{"formula": "In4AlP5", "sg": "R3m", "case": "+1% uniaxial strain along [0001]", "xc": "GFN1-xTB (tight binding)", "cell volume per atom [Å³/atom]": 25.5}
{"formula": "Pt4Si3Ge", "sg": "#6", "case": "(001) plane strained biaxially by +3%", "xc": "DFT-PBE", "electronic density of states near the Fermi level (within about 0.2 eV) [states/eV per atom]": 0.266, "strain energy per atom [meV per atom]": 18.86, "average in-plane stress (tensile positive) [GPa]": 6.022}
{"formula": "Ge3As4", "sg": "#176", "xc": "DFT-PBEsol", "E_f [eV per atom]": 0.22}
{"formula": "HfSnO4", "sg": "#82", "xc": "DFT-PBE", "ρ [g/cc]": 3.370, "nearest-neighbor distance averaged over all atoms [Å]": 1.939, "a [Å]": 6.302, "unit-cell parameter c [Å]": 8.963, "mean bond length between the O site and its 2 nearest neighbours [Å]": 1.942}
{"formula": "TaW2", "sg": "#69", "case": "(001) plane strained biaxially by -2.4%", "xc": "DFT-PBE", "longest W bond length in the first coordination shell [Å]": 3.246, "lattice strain Δd/d0 of the (001) planes [%]": 2.333}
{"formula": "SiGe", "sg": "#216", "case": "in the SiSn lattice", "xc": "optB88-vdW", "modulus of rigidity (Hill average) [GPa]": 33.48, "Hill Young's modulus EH [GPa]": 57.27, "c11 [GPa]": 56.23, "c12 [GPa]": -5.91, "c44 [GPa]": 35.20, "VRH Poisson's ratio": -0.145}
{"formula": "BiSbTe3", "sg": "#160", "xc": "PBEsol+D3(BJ)", "cell volume per atom [Å³/atom]": 31.6}
{"formula": "Hg5ZnS5Se", "sg": "#3", "xc": "PET-OMAD-S (machine-learned potential)", "modulus of rigidity (Hill average) [GPa]": 17.01, "Hill Young's modulus EH [GPa]": 46.55, "VRH Poisson's ratio": 0.369, "polycrystalline longitudinal sound velocity [km s⁻¹]": 3.339, "S-wave velocity of the polycrystalline material [km s⁻¹]": 1.523, "Debye temperature derived from elastic moduli [K]": 175.6}
{"formula": "TaWCo6", "sg": "#187", "case": "[11-20] axis strained uniaxially by +2.4%", "xc": "optB88-vdW", "cell volume per atom [Å³/atom]": 11.8}
{"formula": "C", "sg": "Fd-3m", "case": "-2% uniaxial strain along [001]", "xc": "LCBOP (force field)", "remark": "without LO-TO splitting", "ω_max(Γ) [cm-1]": 1236, "expt.": "unstrained C (diamond, Fd-3m): highest zone-centre phonon = 1332 cm⁻¹ (single crystal, T2g, Raman)"}
{"formula": "W4SeS7", "sg": "#8", "xc": "r²SCAN+rVV10", "mh* (harmonic average over directions) [m₀]": 0.675}
{"formula": "NiPt", "sg": "#166", "xc": "DFT-PBEsol", "E_f [eV per atom]": -0.05, "expt.": "NiPt (P4/mmm): formation enthalpy = -19 kJ/mol (298 K, calorimetry)"}